First-principles data

Task: estimate the PBEsol result for L10 NiCo.
Answer: average DOS within approximately ±0.2 eV of the Fermi level 1.113 states/eV per atom, average band velocity magnitude at EF 3.205 10⁵ m/s, spin polarization near EF -73.08 % and maximum atom-resolved spin moment 1.657 μB
As measured, NiCo (alloy, Fm-3m) has an ordered moment of 1.8 μB (for Co, neutron diffuse scattering).

Task: estimate the r2SCAN result for the (11-20) surface of PtCuAl4 (space group R-3m) (4.1 Å film).
Answer: average DOS within approximately ±0.2 eV of the Fermi level 0.539 states/eV per atom

Q: What does rev-vdW-DF2 give for the ZrHf₅N₆(100) surface (space group C2/m) (film 13.5 angstroms in thickness) (remark: doubtful)?
A: The average DOS within approximately ±0.2 eV of the Fermi level is 0.314 states/eV per atom.

Q: What does r2SCAN give for an atomically thin sheet of NbSeTe (space group P3̄m1) (3-layer-thick film)?
A: The average DOS within approximately ±0.2 eV of the Fermi level is 0.945 states/eV per atom.

Task: estimate the PBE result for ZrWSi₂ (space group Pmc2₁).
Answer: average DOS within approximately ±0.2 eV of the Fermi level 0.682 states/eV per atom

Task: estimate the LDA result for the MoWN₂(112̄0) surface (space group P3m1) (film 4.2 angstroms in thickness).
Answer: average DOS within approximately ±0.2 eV of the Fermi level 0.480 states/eV per atom

Task: estimate the PBEsol result for the Cd₂SSe(110) surface (space group P4/mmm) (film 11.1 angstroms in thickness) (remark: doubtful).
Answer: average DOS within approximately ±0.2 eV of the Fermi level 0.091 states/eV per atom

Q: What does PBE+D3(BJ) give for an atomically thin sheet of 2H-tantalum(IV) sulfide (4-layer-thick film)?
A: The average DOS within approximately ±0.2 eV of the Fermi level is 0.739 states/eV per atom.

Q: What does r2SCAN give for Al₂CuRu (space group P4/mmm)?
A: The average DOS within approximately ±0.2 eV of the Fermi level is 0.280 states/eV per atom and the average band velocity magnitude at EF is 6.986 10⁵ m/s.

Q: What does PBE give for Ta3V2C5 (space group Immm)?
A: The average DOS within approximately ±0.2 eV of the Fermi level is 0.439 states/eV per atom.

Q: What does WC give for the (111) surface of Rb2OsBr6 (space group Fm-3m) (6.0 Å film)?
A: The average DOS within approximately ±0.2 eV of the Fermi level is 0.612 states/eV per atom, the spin polarization near EF is -99.69 % and the maximum atom-resolved spin moment is 1.306 μB.

Task: estimate the PBE result for the RuMo(112̄0) surface (space group P6̄m2) (film 6.8 angstroms in thickness).
Answer: average DOS within approximately ±0.2 eV of the Fermi level 1.188 states/eV per atom

Task: estimate the LDA result for the (110) surface of CsCl-type LiAg (space group Pm-3m) (13.4 Å film) (remark: doubtful).
Answer: average DOS within approximately ±0.2 eV of the Fermi level 0.319 states/eV per atom

Task: estimate the PW91 result for CdTi (space group P4/nmm).
Answer: average DOS within approximately ±0.2 eV of the Fermi level 0.620 states/eV per atom and average band velocity magnitude at EF 3.576 10⁵ m/s

Task: estimate the PBEsol result for the PdPtFe₂(100) surface (space group I4/mmm) (film 7.6 angstroms in thickness).
Answer: average DOS within approximately ±0.2 eV of the Fermi level 1.000 states/eV per atom, spin polarization near EF -64.42 % and maximum atom-resolved spin moment 3.101 μB

Q: What does LDA give for the niobium monocarbide(110) surface (space group F4̄3m) (film 3.4 angstroms in thickness)?
A: The average DOS within approximately ±0.2 eV of the Fermi level is 1.016 states/eV per atom.

Q: What does PBE give for the PtCo₂Fe(110) surface (space group Pmmm) (film 6.3 angstroms in thickness)?
A: The average DOS within approximately ±0.2 eV of the Fermi level is 1.093 states/eV per atom, the spin polarization near EF is -71.76 % and the maximum atom-resolved spin moment is 2.917 μB.

Task: estimate the PBE result for the (110) surface of TlBi (space group F-43m) (12.4 Å film) (remark: doubtful).
Answer: average DOS within approximately ±0.2 eV of the Fermi level 0.222 states/eV per atom

Task: estimate the rev-vdW-DF2 result for a sheet of ScNbS4 (space group P2/m) (1 layer).
Answer: average DOS within approximately ±0.2 eV of the Fermi level 0.110 states/eV per atom

Task: estimate the PBE result for InZr₂C MAX phase.
Answer: average DOS within approximately ±0.2 eV of the Fermi level 0.278 states/eV per atom

Task: estimate the PBE result for a (001)-oriented film of Al₄Ti (thickness ≈ 10 Å, indexed as {310} in the underlying cubic cell, Ga substituted for the outermost Al).
Answer: average DOS within approximately ±0.2 eV of the Fermi level 0.645 states/eV per atom

Task: estimate the PBEsol result for a (100)-oriented film of MoWSi₄ (approximately 9 Å in thickness, {110}-oriented in the parent tetragonal frame, tantalum in place of the outermost molybdenum).
Answer: average DOS within approximately ±0.2 eV of the Fermi level 0.530 states/eV per atom

Q: What does LDA give for an atomically thin sheet of niobium disulphide (space group P6₃/mmc) (3-layer-thick film)?
A: The average DOS within approximately ±0.2 eV of the Fermi level is 0.820 states/eV per atom.

Q: What does PBE give for the (001) surface of Pd (space group Fm-3m) (9.9 Å film)?
A: The average DOS within approximately ±0.2 eV of the Fermi level is 2.182 states/eV per atom.